At the HSE12 level, In4PN2Sb in P-4m2 shows a mean atomic volume of 22 Å3/atom.

At the BLYP level, cubic Ag3SO4F in P-43m shows a formation enthalpy of -0.9 eV atom⁻¹.

According to PBEsol, monoclinic AlB5Sb5As in Pm (remark: without LO-TO splitting) has a highest-frequency Γ mode without LO–TO splitting of 610 cm⁻¹.

At the r2SCAN level, Nb2AlSiGe in Imm2 shows a density of electronic states g(E) within roughly 0.2 eV on either side of the Fermi level of 0.436 states/eV per atom.

According to PBEsol, tetragonal IrCrTa2 in P4/mmm (under 4 GPa pressure) has a lowest optical-branch frequency at the BZ center (negative for an imaginary mode) of 111.7 cm⁻¹.

At the r2SCAN+D3(BJ)-ATM level, InGaO3 in Pcca shows a static ε_r of 24.

At the MACE-MPA-0+D3(BJ) (machine-learned potential) level, SnWMoS6 in Cm shows a mean atomic volume of 20 Å3/atom.

According to PET-OMat-S (machine-learned potential), PdRu7Si4 in I-42m (remark: without LO-TO splitting) has a highest-frequency Γ mode without LO–TO splitting of 381 cm⁻¹.

At the PBEsol level, Hf2GaC in R-3m shows a density of electronic states g(E) within roughly 0.2 eV on either side of the Fermi level of 0.272 states/eV per atom, a mean Fermi speed of 6.126 10⁵ m/s, a polycrystalline shear modulus in the Voigt-Reuss-Hill approximation of 97.42 GPa, an aggregate Young's modulus Y (VRH) of 239.5 GPa, a polarization-averaged intraband plasma energy of 4.400 eV and an ω_p (basal plane) of 5.032 eV.

At the PBEsol level, monoclinic Sb2Te2Se in P21/m (remark: without LO-TO splitting) shows a highest-frequency Γ mode without LO–TO splitting of 173 cm⁻¹. Measurements on Sb2Te2Se (rhombohedral tetradymite-type, R-3m) find a highest zone-centre phonon of 168 cm⁻¹ (300 K, polarised micro-Raman).

At the r2SCAN level, In5AlSb3As3 in P3m1 shows a mean atomic volume of 31 Å3/atom.

At the PBEsol level, rhombohedral AuBa2P in R-3m shows a bulk modulus B of 30 GPa.